Tl2SnCl6 (Fm-3m): theory against experiment

Volume
- calculated, the RPA on the volume (on r2SCAN's orbitals): 26.97 Å³/atom
- calculated, MACE-MPA-0 (machine-learned potential): 29.71 Å³/atom
- calculated, MS2: 27.79 Å³/atom
- calculated, PET-OMAD-S (machine-learned potential): 26.8 Å³/atom
- calculated, SevenNet-l3i5 (machine-learned potential): 30.11 Å³/atom
- calculated, DFT (PBE): 30.14 Å³/atom
- calculated, WC: 26.61 Å³/atom
- calculated, r2SCAN meta-GGA: 27.96 Å³/atom
- calculated, HSEsol: 27.03 Å³/atom
- calculated, r2SCAN+rVV10: 26.71 Å³/atom
- calculated, HSE06+D3: 28.82 Å³/atom
- calculated, DFT-LDA: 24.12 Å³/atom
- calculated, DFT (PBEsol): 26.67 Å³/atom
- calculated, optB88-vdW: 28.21 Å³/atom
- measured: 27.53 Å³/atom (diffraction)

Lattice constant a
- calculated, DFT (PBE): 10.28 Å
- calculated, DFT (PBEsol): 9.865 Å
- calculated, r2SCAN meta-GGA: 10.02 Å
- measured: 9.97 Å (K2PtCl6 type)
- measured: 9.99 Å (K2PtCl6 type (J1_1))